K3TcC4N4O2 (No. 2), neutral potassium vacancy (6-fold site), simulation box of 28 atoms; PBEsol; theoretical largest E_g near the Fermi energy 1.970 eV; theoretical ε(lowest unoccupied) − ε(highest occupied) 0.000 eV
TaOCl2Br (C2/m), S substituting for Cl (2-fold site), 1 in 12; HSE06+D3(BJ); theoretical largest E_g near the Fermi energy 2.276 eV; theoretical ε(lowest unoccupied) − ε(highest occupied) 2.276 eV; total magnetic moment per cell 1 μ_B; max. atomic spin moment m_s 0.721 μ_B
lutetium tantalate (No. 12), sulfur-on-oxygen substitution (next to 1 Lu and 2 Ta), 1 out of 24; TPSSh; theoretical largest E_g near the Fermi energy 3.920 eV; theoretical ε(lowest unoccupied) − ε(highest occupied) 3.920 eV
ordered Mg0.125Zn0.875O (No. 160), tin-on-zinc substitution (site 4 of 7), 1 out of 21; r2SCAN; theoretical largest E_g near the Fermi energy 0.419 eV; theoretical ε(lowest unoccupied) − ε(highest occupied) 0.120 eV
nickel(II) oxide (No. 166), rhodium-on-nickel substitution, 1 out of 14; HSE06; theoretical largest E_g near the Fermi energy 2.199 eV; theoretical ε(lowest unoccupied) − ε(highest occupied) 0.000 eV; total magnetic moment per cell 1 μ_B; max. atomic spin moment m_s 1.651 μ_B [measured: undoped NiO (R-3m): band gap = 4.0 eV (powder, O K-edge x-ray emission and absorption)]
H3Sn2PCO3Cl2 (No. 2), germanium-on-phosphorus substitution, 1 out of 4; HISS; theoretical largest E_g near the Fermi energy 2.928 eV; theoretical ε(lowest unoccupied) − ε(highest occupied) 1.485 eV; total magnetic moment per cell 1 μ_B; max. atomic spin moment m_s 0.215 μ_B
Mn2InTaO6 (No. 146), thallium-on-indium substitution, 1 out of 4; HSE06; theoretical largest E_g near the Fermi energy 2.689 eV; theoretical ε(lowest unoccupied) − ε(highest occupied) 2.689 eV; total magnetic moment per cell 0.000 μ_B; max. atomic spin moment m_s 4.400 μ_B
ordered In0.2Al0.8P (No. 8), silicon-on-indium substitution, 1 out of 5; HSE06; theoretical largest E_g near the Fermi energy 2.178 eV; theoretical ε(lowest unoccupied) − ε(highest occupied) 0.000 eV
CuIn4AlSe8 (No. 111), sulfur-on-selenium substitution (next to 1 Al and 2 In), 12.5% S doping; optB88-vdW; theoretical largest E_g near the Fermi energy 0.209 eV; theoretical ε(lowest unoccupied) − ε(highest occupied) 0.209 eV
B3Si (Imma), V substituting for Si (site 1 of 2), 1 in 8; HISS; theoretical largest E_g near the Fermi energy 2.378 eV; theoretical ε(lowest unoccupied) − ε(highest occupied) 2.378 eV; total magnetic moment per cell 1 μ_B; max. atomic spin moment m_s 1.104 μ_B [measured: undoped B3Si (Imma): band gap = 2.0 eV (diffuse reflectance)]
W2MoSe2Te4 (No. 187); HSE06; theoretical largest E_g near the Fermi energy 0.373 eV; theoretical ε(lowest unoccupied) − ε(highest occupied) 0.373 eV
copper cadmium tin sulfide (No. 31), mercury-on-cadmium substitution, 1 out of 4; PBE0; theoretical largest E_g near the Fermi energy 1.837 eV; theoretical ε(lowest unoccupied) − ε(highest occupied) 1.837 eV [measured: undoped Cu2CdSnS4 (stannite, I-42m): band gap = 1.29 eV (direct)]